Ti2Rh [C2/m] / PBEsol / ΔEf: -0.5 eV/atom
LaLuO3 [#10], 1/1 superlattice / r2SCAN / ΔEf: -3.7 eV/atom
ordered CuIn0.5Al0.5STe0.5Se0.5 [#1], 1/1 superlattice / r2SCAN / ΔEf: -0.6 eV/atom
Al2Mg2Si [#10] / r2SCAN / ΔEf: 0.1 eV/atom
ordered SnS1.25Se0.5Te0.25 [#156] / r2SCAN+D3(BJ) / ΔEf: -0.5 eV/atom
Zr2NbVC2N2 [Pmm2], 1 + 1 superlattice / r2SCAN-L (remark: doubtful: it includes the strain energy of another functional's geometry) / ΔEf: -1.1 eV/atom
BaCuLaSe3 [#11] / HSE06 / ΔEf: -1.8 eV/atom
Fe2KSe2 [#139] / PBEsol / ΔEf: -0.5 eV/atom
LiCoIrSi [P3m1], 3 + 3 superlattice / PBEsol / ΔEf: -0.6 eV/atom
FePt2V [#123] / PET-OMat-S (machine-learned potential) / ΔEf: -0.4 eV/atom
Zr6SnPb [P-3m1], 2 + 2 superlattice / PBEsol / ΔEf: -0.3 eV/atom
Ag2P2Sn [#164] / PBEsol / ΔEf: 0.1 eV/atom
LaPdGaN [P4/nmm] / WC (remark: doubtful: it includes the strain energy of another functional's geometry) / ΔEf: -1.0 eV/atom
RhW [#51] / AM05 / ΔEf: -0.2 eV/atom
Ag2BaSb2 [#139] / PBEsol / ΔEf: -0.5 eV/atom
CGaHf2 [#166] / PBEsol / ΔEf: -0.8 eV/atom
antiperovskite Ca3OSn / LDA (remark: doubtful: it includes the strain energy of another functional's geometry) / ΔEf: -1.8 eV/atom
Al2Ru3Ti [#65] / MS-B86bl (remark: doubtful: it includes the strain energy of another functional's geometry) / ΔEf: -0.8 eV/atom
antiperovskite InNSc3 [#221] / PBEsol / ΔEf: -1.2 eV/atom
PdAg2Au2 [Pmmn], 2 + 2 superlattice / optB86b-vdW (remark: doubtful: it includes the strain energy of another functional's geometry) / ΔEf: -0.1 eV/atom
CoMo2Ni [#25] / PET-OMat-S (machine-learned potential) / ΔEf: 0.0 eV/atom
cubic Mg2Si / RPA@r2SCAN (remark: doubtful: it includes the strain energy of another functional's geometry) / ΔEf: -0.2 eV/atom; vs experimental value: formation enthalpy -67 kJ/mol, or -0.23 eV/atom
Pd4Al3Ga3 [P2/m], 1 + 1 superlattice / HSE06 (remark: doubtful: it includes the strain energy of another functional's geometry) / ΔEf: -0.8 eV/atom
LiAuS [Cmcm] / rSCAN (remark: doubtful: it includes the strain energy of another functional's geometry) / ΔEf: -0.8 eV/atom
AgAuGeTe4Zn [#3], 2/2 superlattice / PET-OMat-S (machine-learned potential) / ΔEf: -0.2 eV/atom
BaCu2O2 [I41/amd] / PBEsol / ΔEf: -1.4 eV/atom
CoCuAuNi2 [P4mm], 1 + 1 superlattice / PBEsol / ΔEf: 0.1 eV/atom
Ag2In [#63] / PBEsol / ΔEf: -0.1 eV/atom
Ge2NiSnSr [#107] / WC (remark: doubtful: it includes the strain energy of another functional's geometry) / ΔEf: -0.5 eV/atom
Hf2TaWSi2 [Pmn21], 2 + 2 superlattice / AM05 / ΔEf: -0.8 eV/atom
Ag2AlSr [#63] / PBEsol / ΔEf: -0.2 eV/atom
LuScMn2Ru2Si2Ge2 [P2], 2 + 2 superlattice / MACE-MPA-0 (machine-learned potential) / ΔEf: -0.6 eV/atom